First-principles data

revTPSS gives Ge3Si5C5Sn3 (space group P3m1) a computed band gap of 0.00 eV. PBE+D3 predicts that alpha-quartz SiO2 (space group P3_221) has a computed Eg^dir of 5.980 eV. Experimentally, SiO2 (P42/mnm) has an optical gap of 8.75 eV (single crystal, 290 K, optical absorption threshold). PBE0@PBE gives ordered Sn0.5Ge0.5O2 (space group Cmmm) (sheared by +1.5% between the [010] and [001] axes) a computed band gap of 3.07 eV. MACE-MPA-0 (machine-learned potential) predicts that PbRuO3 (space group Pm-3m) has a cell volume per atom of 12.8 A^3/atom. PBE+SOC predicts that LiAgGa2Si2 (space group P-3m1) (at p = 6 GPa) has a density of states within about 0.2 eV of the Fermi energy of 0.229 states/eV per atom. DFT (PBE) predicts that Sn5S4Se (space group Immm) (-2% biaxial strain in the (001) plane) has an energy difference ΔE with respect to the unstrained lattice of 6.835 meV/atom and an average in-plane stress (tensile positive) of -2.111 GPa. DFT (PBEsol) predicts that alpha-cristobalite GeO2 (space group P4_12_12) has a cell volume per atom of 14.9 A^3/atom. Experiment gives GeO2 (P42/mnm) a volume of 9.26 Å³/atom (diffraction). SevenNet-0 (machine-learned potential) predicts that TiSnSi2O8 (space group Immm) has a cell volume per atom of 9.7 A^3/atom.